DFT results

Compound	Symmetry	Case	Method	Remark	Result	experiment
A15 Cr$_3$Ge	-	-1% uniaxial strain along [110]	GGA-PBE	-	D(E) averaged from about 0.2 eV below to about 0.2 eV above E$_F$ 0.780 states/eV per atom; strain energy 1.253 meV/atom; uniaxial normal stress (compression negative) -3.334 GPa	-
C15 ZrFe$_2$	Fd$\bar{3}$m, #227	-	GGA-PBEsol	doubtful	D(E) averaged from about 0.2 eV below to about 0.2 eV above E$_F$ 0.775 states/eV per atom	-
Sn3CuO4	P4mm	-2.4% biaxial strain in the (100) plane	r²SCAN+rVV10	-	D(E) averaged from about 0.2 eV below to about 0.2 eV above E$_F$ 0.099 states/eV per atom; degree of spin polarisation around E$_F$ -44.19 %; maximum local spin moment 0.572 μB	-
Ag$_4$PdCuSn$_2$	Pm, #6	-0.75% biaxial strain in the (001) plane	r²SCAN	-	D(E) averaged from about 0.2 eV below to about 0.2 eV above E$_F$ 0.291 states/eV per atom	-
Ga2SbAs3	Imm2	-	GGA-PBE	-	D(E) averaged from about 0.2 eV below to about 0.2 eV above E$_F$ 0.200 states/eV per atom	-
Mo$_6$PtAl	Pm$\bar{3}$, #200	+3% uniaxial strain along [110], other dimensions held	GGA-PBE	-	D(E) averaged from about 0.2 eV below to about 0.2 eV above E$_F$ 0.581 states/eV per atom	-
ZnSeO4	F-43m	-	r²SCAN	doubtful	D(E) averaged from about 0.2 eV below to about 0.2 eV above E$_F$ 0.327 states/eV per atom	-
CuGaS$_2$	P3m1, #156	-3% biaxial strain in the (0001) plane, other dimensions held	r²SCAN	doubtful	D(E) averaged from about 0.2 eV below to about 0.2 eV above E$_F$ 0.028 states/eV per atom	-
Co$_2$GeSi	P4/mmm, #123	at 8 GPa	GGA-PBE	-	D(E) averaged from about 0.2 eV below to about 0.2 eV above E$_F$ 0.511 states/eV per atom; Fermi-surface average of v$_F$ 3.928 10⁵ m/s; degree of spin polarisation around E$_F$ -6.16 %; maximum local spin moment 0.441 μB	-
BaSrMo2O6	P4/mmm	-3.6% biaxial strain in the (001) plane	PW91	-	D(E) averaged from about 0.2 eV below to about 0.2 eV above E$_F$ 0.344 states/eV per atom	-
SbVBi$_2$I$_2$	P$\bar{6}$m2, #187	-	GGA-PBE	-	D(E) averaged from about 0.2 eV below to about 0.2 eV above E$_F$ 0.778 states/eV per atom; degree of spin polarisation around E$_F$ -5.91 %; maximum local spin moment 2.744 μB	-
PbGe	F$\bar{4}$3m, #216	-	optB88-vdW	-	D(E) averaged from about 0.2 eV below to about 0.2 eV above E$_F$ 0.177 states/eV per atom; Fermi-surface average of v$_F$ 8.144 10⁵ m/s	-
In$_5$Sn	R32, #155	-1% biaxial strain in the (0001) plane	PBE+SOC	doubtful: the k-mesh, or the interpolation on it, may be too coarse	D(E) averaged from about 0.2 eV below to about 0.2 eV above E$_F$ 0.531 states/eV per atom	-
VPdGe	P4/nmm, #129	-	vdW-DF-cx	-	D(E) averaged from about 0.2 eV below to about 0.2 eV above E$_F$ 0.961 states/eV per atom	-
TaWS$_2$Se$_2$	P3m1, #156	-1.6% biaxial strain in the (0001) plane	PBE+D3(BJ)	-	D(E) averaged from about 0.2 eV below to about 0.2 eV above E$_F$ 0.434 states/eV per atom; strain energy 8.207 meV/atom; avg. in-plane stress (+ = tension) -4.221 GPa	-
CaPbH4	P-6m2	-	WC	-	D(E) averaged from about 0.2 eV below to about 0.2 eV above E$_F$ 0.058 states/eV per atom	-
BaZrTe$_3$	P6$_3$/mmc, #194	-	r²SCAN	-	D(E) averaged from about 0.2 eV below to about 0.2 eV above E$_F$ 0.341 states/eV per atom	-
zinc-blende NbN	-	-	TPSS	-	D(E) averaged from about 0.2 eV below to about 0.2 eV above E$_F$ 0.672 states/eV per atom; Fermi-surface average of v$_F$ 3.735 10⁵ m/s	-
rhombohedral Nb4WCN4	R3m	-	GGA-PBEsol	-	D(E) averaged from about 0.2 eV below to about 0.2 eV above E$_F$ 0.426 states/eV per atom	-
B2 RhAl	Pm-3m	at 3 GPa	r²SCAN	-	D(E) averaged from about 0.2 eV below to about 0.2 eV above E$_F$ 0.234 states/eV per atom; Fermi-surface average of v$_F$ 6.246 10⁵ m/s; melting temperature 2830 K	RhAl (Pm-3m) at ambient pressure: melting point = 2333 K (phase-diagram study by thermal analysis)
ZnZrO$_3$	Pm$\bar{3}$m, #221	at 6 GPa	RPBE	doubtful	D(E) averaged from about 0.2 eV below to about 0.2 eV above E$_F$ 0.198 states/eV per atom	-
HfZrSn2Te8	-	sheet, +1.5% biaxial strain in its plane	LDA	-	D(E) averaged from about 0.2 eV below to about 0.2 eV above E$_F$ 0.351 states/eV per atom	-
CuMnCl4	Cmmm	-	revPBE	-	D(E) averaged from about 0.2 eV below to about 0.2 eV above E$_F$ 0.491 states/eV per atom; degree of spin polarisation around E$_F$ 99.90 %; maximum local spin moment 4.053 μB	-
HgGeN$_2$	P3m1, #156	-	GGA-PBEsol	doubtful	D(E) averaged from about 0.2 eV below to about 0.2 eV above E$_F$ 0.152 states/eV per atom	-
TiNbN$_2$	I4$_1$/amd, #141	-	GGA-PBEsol	-	D(E) averaged from about 0.2 eV below to about 0.2 eV above E$_F$ 0.452 states/eV per atom	-
WZrS$_3$Se	P3m1, #156	-	GFN1-xTB (tight binding)	doubtful: it relaxed to a cell whose proportions differ from the given one's by over 8%	D(E) averaged from about 0.2 eV below to about 0.2 eV above E$_F$ 0.456 states/eV per atom	-
Hf4PtZn	C2/m	on the lattice of Hf4PtCd	LDA	-	D(E) averaged from about 0.2 eV below to about 0.2 eV above E$_F$ 0.663 states/eV per atom	-
MgSnO2	P4/mmm	-	GGA-PBEsol	-	D(E) averaged from about 0.2 eV below to about 0.2 eV above E$_F$ 0.089 states/eV per atom	-
RuNi	R-3m	-	GGA-PBEsol	-	D(E) averaged from about 0.2 eV below to about 0.2 eV above E$_F$ 1.337 states/eV per atom; Fermi-surface average of v$_F$ 3.662 10⁵ m/s	-
TaIrO$_4$	Cmmm, #65	-	LDA	-	D(E) averaged from about 0.2 eV below to about 0.2 eV above E$_F$ 0.267 states/eV per atom	-
BaCoSO	Cmcm, #63	-	LDA	-	D(E) averaged from about 0.2 eV below to about 0.2 eV above E$_F$ 0.702 states/eV per atom; degree of spin polarisation around E$_F$ -44.59 %; maximum local spin moment 2.008 μB	ordered moment = 2.75 μB (orthorhombic, BaZnSO type, for Co, neutron powder diffraction)
tetragonal SrRuO$_3$	I4/mcm, #140	-1.5% biaxial strain in the (001) plane	GGA-PBEsol	-	D(E) averaged from about 0.2 eV below to about 0.2 eV above E$_F$ 0.551 states/eV per atom; degree of spin polarisation around E$_F$ -14.46 %; maximum local spin moment 1.074 μB; strain energy 5.610 meV/atom; avg. in-plane stress (+ = tension) -4.614 GPa	unstrained SrRuO3 (perovskite, Pnma): ordered moment = 1.4 μB (for Ru, neutron diffraction)